First-principles data

MACE-MPA-0 (machine-learned potential) run on TaTi2N3 (Cm, no. 8) finished: formation energy from the elements = -1.34 eV per atom
DFT (PBE) run on PbSiGe2 (R3m, no. 160) finished: N(E) within ~0.2 eV of E_F = 0.161 states/eV per atom, mean Fermi speed = 5.914 10⁵ m/s
DFT (PBEsol) run on Cr3O (P-31c, no. 163), +1.2% uniaxial strain parallel to [0001] finished: N(E) within ~0.4 eV of E_F = 1.134 states/eV per atom, ΔE vs. the undeformed cell = 0.956 meV per atom
revTPSS run on Ba2LaSbO6 (R-3, no. 148) finished: theoretical smallest direct gap = 4.370 eV
PET-OMAD-S (machine-learned potential) run on GeSi3 (P-4m2), +3.6% biaxial strain in the (100) plane (remark: without LO-TO splitting) finished: highest Γ-point phonon frequency = 462 cm^-1 [experiment: Si0.75Ge0.25 (diamond-type random alloy, Fd-3m): highest zone-centre phonon 502 cm⁻¹ (film, 300 K, Raman scattering)]
DFT (PBEsol) run on TiNiSb (F-43m, no. 216) finished: lattice constant a = 5.873 angstrom, ρ = 7.488 g/cm³, mean nearest-neighbour (NN) spacing = 2.543 angstrom [experiment: a = 5.872 Å (diffraction)]
DFT-LDA run on HfZrSi2O8 (C222, no. 21), +1% uniaxial strain parallel to [100] finished: theoretical smallest direct gap = 3.686 eV
DFT (PBE) run on WMoSi4 (P4/mmm, no. 123), under uniaxial strain of +2% in the [110] direction, other dimensions fixed finished: theoretical band gap = 0.00 eV
rev-vdW-DF2 run on Al2Ge4O11 (P-1, no. 2), -1% uniaxial strain parallel to [010] finished: m_h* (harmonic average over directions) = 3.173 mₑ, ΔE vs. the undeformed cell = 0.487 meV per atom, longitudinal stress in uniaxial tension (+) or compression (−) = -0.950 GPa
LAK run on FeTaO4 (P2/c, no. 13) finished: maximum site-projected spin moment = 4.189 Bohr magnetons [experiment: FeTaO4 (P42/mnm): ordered moment 2.96 μB (for Fe, 77 K)]
revPBE run on AgTaO3 (Pm-3m, no. 221) finished: m_e* = 0.34 mₑ
MACE-MPA-0 (machine-learned potential) run on Li2Si2O5 (I4_1/a, no. 88) finished: formation energy from the elements = -2.68 eV per atom [experiment: Li2Si2O5 (phase not stated): formation enthalpy -2560.9 kJ/mol (single crystal, 298.15 K, solution calorimetry)]
DFT-LDA run on Zr4Al3C6 (P6_3/mmc, no. 194), +3% uniaxial strain parallel to [0001] finished: N(E) within ~0.4 eV of E_F = 0.103 states/eV per atom
MACE-MPA-0 (machine-learned potential) run on HfVC (Pnma, no. 62) finished: bulk modulus B_0 = 139 GPa
DFT (PBEsol) run on CuMn2BiSe4 (Cm, no. 8) finished: V/N = 23.9 Å³ per atom
AM05 run on Heusler MnRh2Ge (Fm-3m) finished: frequency of the lowest Γ-point optical mode (negative values denote imaginary frequencies) = 165.2 cm^-1
DFT (PBE) run on TiIrO4 (I-4m2, no. 119), -1% uniaxial strain parallel to [110] finished: theoretical band gap = 0.00 eV
SevenNet-l3i5 (machine-learned potential) run on Ge-IV finished: bulk modulus B_0 = 50 GPa [experiment: Ge (4-coordinated, Fd-3m): bulk modulus 75 GPa]
WC run on LiCaSb (P4/nmm, no. 129), +3% biaxial strain parallel to (001) finished: theoretical band gap = 0.87 eV
DFT-LDA run on wurtzite AlN (P6_3mc, no. 186), -1% biaxial strain parallel to (0001) finished: V/N = 10.1 Å³ per atom [experiment: unstrained AlN (P63mc): volume 10.43 Å³/atom (diffraction)]
MACE-MPA-0 (machine-learned potential) run on Li3Ga (Fm-3m, no. 225), -0.5% uniaxial strain parallel to [111] finished: ΔE vs. the undeformed cell = 0.074 meV per atom, longitudinal stress in uniaxial tension (+) or compression (−) = -0.295 GPa
PBE+D3(BJ) run on MoReS4 (P-3m1) finished: lattice constant a = 3.146 angstrom, c lattice constant = 23.83 angstrom, ρ = 6.671 g/cm³, mean nearest-neighbour (NN) spacing = 2.395 angstrom, minimum first-shell distance around Mo = 2.399 angstrom, distance from Mo to its farthest first-shell neighbor = 2.400 angstrom
DFT (PBEsol) run on MgFe2O4 (I4_1/amd, no. 141), under uniaxial strain of -2.4% in the [100] direction, other dimensions fixed finished: mean nearest-neighbour (NN) spacing = 1.971 angstrom, minimum first-shell distance around O = 1.960 angstrom, distance from O to its farthest first-shell neighbor = 2.048 angstrom
MACE-MPA-0 (machine-learned potential) run on In3GaTe2Se2 (F222), +1.5% biaxial strain in the (010) plane, other dimensions held finished: ΔE vs. the undeformed cell = 2.641 meV per atom, mean in-plane stress σ_∥ (positive = tensile) = 0.888 GPa
DFT-LDA run on Ge3C (R3m) finished: ρ = 5.712 g/cm³, mean nearest-neighbour (NN) spacing = 2.107 angstrom, lattice constant a = 3.575 angstrom, c lattice constant = 18.12 angstrom, ⟨d_NN⟩ (C site, 4-fold coordination) = 2.102 angstrom
DFT (PBE) run on HfTa3C4 (C2/m), -1% biaxial strain in the (100) plane finished: N(E) within ~0.2 eV of E_F = 0.278 states/eV per atom
DFT (PBE) run on TiO2 (Fd-3m), at 1.5 GPa (remark: doubtful) finished: m_h* (harmonic average over directions) = 1.311 mₑ [experiment: TiO2 (anatase, I41/amd) at ambient pressure: hole mass 0.8 m_e (298 K)]
DFT-LDA run on KNO3 (R3m), +1% uniaxial strain along [1-100] (remark: doubtful: it relaxed to a cell whose proportions differ from the given one's by over 8%) finished: V/N = 13.2 Å³ per atom [experiment: unstrained KNO3 (R3m): volume 15.04 Å³/atom (123 K, diffraction)]
Stillinger-Weber (force field) run on CdZnTe2 (P3m1, no. 156) finished: frequency of the lowest Γ-point optical mode (negative values denote imaginary frequencies) = 54.04 cm^-1
PET-MAD-S 1.6 (machine-learned potential) run on Pb3GeSSe2Te, 2D slab, uniaxial Δa/a_0 = +1.5%, with a the shortest lattice vector finished: ΔE vs. the undeformed cell = -1.599 meV per atom, uniaxial membrane stress (negative in compression) = 0.336 N/m
DFT (r2SCAN) run on Au5Sn (R32, no. 155), +1.6% biaxial strain parallel to (10-10) finished: N(E) within ~0.2 eV of E_F = 0.260 states/eV per atom, mean in-plane stress σ_∥ (positive = tensile) = 1.689 GPa
PET-OMat-S (machine-learned potential) run on Mo2NbGe6 (C222) finished: bulk modulus B_0 = 149 GPa